DFT-r2SCAN gives a neutral Mg vacancy in Mg2ZnTe3 (space group Cc) (Mg-rich) a defect formation energy of 4.1 eV. DFT-r2SCAN gives the calcium manganese oxide CaMnO₃ (space group R3̄) an energy of formation of -2.6 eV/atom. Experimentally, CaMnO3 (Pnma) has a formation enthalpy of -1238 kJ/mol (powder). DFT-r2SCAN predicts that cubic CaF₂ has a density of 3.23 g/cm³, an energy above competing phases of -1358 meV/atom and a cohesive energy of 5.51 eV/atom. In experiments on it, the density is 3.18 g/cm³ (CaF2 type) and the cohesive energy is 374 kcal/mol, or 5.41 eV per atom. r2SCAN+rVV10 predicts that V_Hg (q = 0) in mercury thallium telluride HgTl₂Te (space group R3̄m) (in the mercury-rich limit) has a defect formation energy of 0.3 eV. r2SCAN+rVV10 predicts that Hg2CdTeSe2 (space group Cmc21) has an energy of formation of -0.3 eV/atom. r2SCAN+rVV10 gives CsYCdSe3 (space group Cmcm) a density of 5.08 g/cm³, an energy above competing phases of -7 meV/atom and a cohesive energy of 4.03 eV/atom. Experiment gives CsYCdSe3 (Cmcm) a density of 5.114 g/cm³ (orthorhombic, 153 K, calculated from X-ray cell). a calculation of effective masses (r2SCAN on HSE06's structure, without spin-orbit coupling) gives Pb3O4 (space group Pbam) a distance from the electrons' edge to the other spin's of 0.00 eV, an electrons' distance to the next band at their edge of 0.02 eV, a holes' least distance to the next band, among the states near their edge of 0.55 eV, a hole mass in the lightest direction of 0.55 mₑ, a hole mass in the heaviest direction of 1.40 mₑ and a distance from the holes' edge to the other spin's of 0.00 eV. DFT-r2SCAN predicts that the zirconium tungsten silicide Zr₂W₃Si₄ (space group Pnma) has a shear modulus of 104 GPa and a Young's modulus of 269 GPa.